Simulation summary

Sr2GeTe5 (Cm)
functional: PET-OMat-S (machine-learned potential)
atomic volume: 35.2 Å^3/atom

Al7N2P4As (R3m)
functional: GGA-PBEsol
atomic volume: 17.7 Å^3/atom

CaSrZnN2 (I4mm)
functional: PET-OMat-S (machine-learned potential)
atomic volume: 18.0 Å^3/atom

BaYAg2 (P4/mmm)
functional: r2SCAN+SOC
atomic volume: 28.2 Å^3/atom

SnSi2 (I4_1/amd), (001) in-plane biaxial strain of -1.5%
functional: GGA-PBEsol
atomic volume: 24.0 Å^3/atom

Pt3Rh (Pm-3m)
functional: MACE-MPA-0 (machine-learned potential)
atomic volume: 15.3 Å^3/atom

MgCd2ZnS4 (R3m)
functional: HSE
atomic volume: 23.4 Å^3/atom

Nb2RuAg (P4/mmm)
functional: r2SCAN+rVV10
atomic volume: 16.2 Å^3/atom

KNaPb2Br6 (R3), +0.8% uniaxial strain parallel to [1-100]
functional: GGA-PBEsol
atomic volume: 35.2 Å^3/atom

AgBSe2 (I-42d)
functional: OFR2
atomic volume: 18.9 Å^3/atom

MgBe2ZnS4 (P-42m), -1% biaxial strain in the (001) plane
functional: HSE
atomic volume: 17.4 Å^3/atom

Ba3Pd3Zn3GaSi2 (Cm)
functional: MACE-MPA-0 (machine-learned potential)
atomic volume: 24.5 Å^3/atom

Sc3S2 (R-3m)
functional: PET-OMat-S (machine-learned potential)
atomic volume: 19.7 Å^3/atom

Cd2Si (Fm-3m)
functional: HISS
atomic volume: 21.9 Å^3/atom

MgTiO3 (magnesium titanate) (R32)
functional: GGA-PBEsol
atomic volume: 10.7 Å^3/atom
expt.: MgTiO3 (R-3): volume 10.25 Å³/atom (diffraction)

GeSi2 (I4_1/amd), at 0.5 GPa
functional: GFN1-xTB (tight binding)
atomic volume: 22.7 Å^3/atom

In2Al3AsP4 (R3m)
functional: PET-OMAD-S (machine-learned potential)
atomic volume: 22.8 Å^3/atom

AgNCO (P21/m), -1.5% uniaxial strain along [100]
functional: PET-MAD-S 1.6+D3(BJ) (machine-learned potential)
atomic volume: 13.9 Å^3/atom
expt.: unstrained AgNCO (P21/m): volume 14.89 Å³/atom (diffraction)

PtPdSe4 (P-1)
functional: r2SCAN+D3(BJ)
atomic volume: 20.2 Å^3/atom

ζ′-Au5Sn, at 20 GPa
functional: r2SCAN+rVV10
atomic volume: 16.3 Å^3/atom
expt.: Au5Sn (R32) at ambient pressure: volume 17.88 Å³/atom (diffraction)

MgScSn2 (P4/mmm)
functional: r2SCAN+D3(BJ)-ATM
atomic volume: 22.3 Å^3/atom

chalcopyrite CuBSe2, -4.5% uniaxial strain parallel to [001]
functional: HSE
atomic volume: 16.7 Å^3/atom

AgAl4 (I4/mmm)
functional: vdW-DF3-opt1
atomic volume: 16.6 Å^3/atom

Cu2CdSiSSe3 (Cm), -0.8% uniaxial strain parallel to [100]
functional: TM
atomic volume: 21.1 Å^3/atom

MgAg2SiSe4 (I-42m), +3% uniaxial strain parallel to [001]
functional: TM
atomic volume: 24.8 Å^3/atom

L12 NiPt3 (Pm-3m)
functional: DFT-LDA
atomic volume: 13.8 Å^3/atom

Ba2CdWO6 (I4/m), at 6 GPa
functional: DFT-LDA
atomic volume: 13.5 Å^3/atom

RbSrIrH6 (F-43m)
functional: DFT-LDA
atomic volume: 13.0 Å^3/atom

TaWV4 (Cmmm)
functional: PET-OMat-S (machine-learned potential)
atomic volume: 14.7 Å^3/atom

ZnAu (R-3m), m/n superlattice, m = 4, n = 4
functional: r2SCAN+SOC
atomic volume: 16.0 Å^3/atom
expt.: ZnAu (Pm-3m): volume 15.48 Å³/atom (diffraction)

TaMo2WN2 (P4mm)
functional: r²SCAN
atomic volume: 12.1 Å^3/atom

NiIn2 (Fm-3m), -1% biaxial strain in the (001) plane
functional: SevenNet-l3i5 (machine-learned potential)
atomic volume: 20.1 Å^3/atom